Calculated properties

formula & space group & system & theory & remark & result & measured \\
\hline
Al2K2S3Se & Cm & - & PBEsol & - & mean electronic relative permittivity 5.392; long-wavelength refractive index (mean over directions) 2.322 & - \\
AlBiCsH & P3m1 & - & HLE16 & doubtful & mean electronic relative permittivity 8.482; long-wavelength refractive index (mean over directions) 2.912 & - \\
Al2SbAs & Cmmm & 1 + 1 superlattice & EV93 & - & mean electronic relative permittivity 9.304; onset of strong absorption (10 per μm) 2.657 eV; reflectance at 589 nm 31.95 %; refractive index at 589 nm 3.599; extinction coefficient at 589 nm 0.080; refractive index at 193 nm 0.958 & - \\
LaLuO3 & P2/m & 1 + 1 superlattice & PBEsol & - & mean electronic relative permittivity 4.758; long-wavelength refractive index (mean over directions) 2.181 & - \\
AgAuBa2F2O4Sr2 & C2/m & 4 + 4 superlattice & PBEsol & - & mean electronic relative permittivity 3.747; long-wavelength refractive index (mean over directions) 1.936 & - \\
Cs3Rb3Se5Te & P31m & 1 + 1 superlattice & PBEsol & doubtful & mean electronic relative permittivity 4.209; long-wavelength refractive index (mean over directions) 2.052 & - \\
ClK & - & - & r²SCAN & - & mean electronic relative permittivity 2.248; long-wavelength refractive index (mean over directions) 1.499; birefringence (extraordinary less ordinary index) 0.000 & electronic permittivity 2.13 (rock-salt, square of optical refractive index), refractive index 1.49 (at 1064 nm) \\
CuAu-ordered Al0.5Ga0.5N & - & 1 + 1 superlattice & LDA & - & mean electronic relative permittivity 5.079; long-wavelength refractive index (mean over directions) 2.254; birefringence (extraordinary less ordinary index) -0.005 & Al0.5Ga0.5N (alloy, P63mc): electronic permittivity 4.4 (film, in the basal plane, infrared ellipsometry) \\
CaCdSi2O6 & P4/mmm & 1 + 1 superlattice & PBEsol & - & mean electronic relative permittivity 4.098; long-wavelength refractive index (mean over directions) 2.024; birefringence (extraordinary less ordinary index) -0.004 & - \\
K2BrCl & P4/nmm & 2 + 2 superlattice & PBEsol & - & mean electronic relative permittivity 2.500; long-wavelength refractive index (mean over directions) 1.581; birefringence (extraordinary less ordinary index) -0.003 & - \\
ordered Mo0.5W0.5N2 & P-6m2 & 1 + 1 superlattice & PBEsol & doubtful & mean electronic relative permittivity 14.38; long-wavelength refractive index (mean over directions) 3.792 & - \\
ordered Sn0.5Ge0.5S2 & P2221 & 2 + 2 superlattice & PBEsol & - & mean electronic relative permittivity 6.009; long-wavelength refractive index (mean over directions) 2.451 & - \\
ordered Zn0.5Cd0.5As2 & F222 & 1 + 1 superlattice & PBEsol & doubtful & mean electronic relative permittivity 17.27; long-wavelength refractive index (mean over directions) 4.155 & - \\
Sn2Sb2O4ICl & Amm2 & - & PBEsol & doubtful: it relaxed to a cell whose proportions differ from the given one's by over 8% & mean electronic relative permittivity 7.572; long-wavelength refractive index (mean over directions) 2.752 & - \\
AgC2N3 & Cmcm & - & EV93 & - & mean electronic relative permittivity 3.316; long-wavelength refractive index (mean over directions) 1.821 & - \\
ordered Sc0.5In0.5N & P-4m2 & 1 + 1 superlattice & PBEsol & - & mean electronic relative permittivity 6.888; long-wavelength refractive index (mean over directions) 2.624 & - \\